DFT results

Within r2SCAN, Ti3Sn [Pm-3m] (+0.8% biaxial strain in the (001) plane) is found to have a volume of 18.0 Å³ per atom. D03 Mg3Y [Fm-3m] was studied in r2SCAN, where its volume equals 24.3 Å³ per atom. Within r2SCAN, Na2YScS4 [P-3m1] is found to have a volume of 21.6 Å³ per atom. Within PBEsol, Hf2ZrTi6CN2 [Cm] is found to have a volume of 14.8 Å³ per atom. Sn2Ge2STe2Se [Pm] was studied in rVV10, where its volume equals 29.2 Å³ per atom. GaAl4N3As2 [R3m] was studied in HSE06, where its volume equals 15.2 Å³ per atom. Within SevenNet-0 (machine-learned potential), Co3Al2Si [P4/mmm] is found to have a volume of 11.3 Å³ per atom. Within r2SCAN, Hf2GaC [P6_3/mmc] is found to have a volume of 16.2 Å³ per atom. ZrS2 [P6_3mc] was studied in PET-OMat-S+D3(BJ) (machine-learned potential), where its volume equals 22.1 Å³ per atom. Ge2N2O [Cmc21] was studied in PBEsol, where its volume equals 13.9 Å³ per atom. As measured, Ge2N2O (Cmc21) has a volume of 13.68 Å³/atom (diffraction). Ba3In2O6 [I4/mmm] (+1% biaxial strain in the (110) plane) was studied in MACE-MPA-0 (machine-learned potential), where its volume equals 18.4 Å³ per atom. Measurements on unstrained Ba3In2O6 (I4/mmm) find a volume of 17.29 Å³/atom (diffraction). InSiTe2S [C2] (at 1 GPa) was studied in rVV10, where its volume equals 28.2 Å³ per atom. Within Stillinger-Weber (force field), Cd4Zn3S6Se [R3m] (at 1 GPa) is found to have a volume of 22.6 Å³ per atom. anatase HfO2 [I4_1/amd] (-2% uniaxial strain along [001]) was studied in r2SCAN, where its volume equals 13.7 Å³ per atom. As measured, unstrained HfO2 (P21/c) has a volume of 11.53 Å³/atom (diffraction). PdIn [Pm-3m] (+1.6% uniaxial strain along [110]) was studied in HSE06, where its volume equals 17.6 Å³ per atom. Within SG4, WMoAl10 [P312] is found to have a volume of 15.1 Å³ per atom.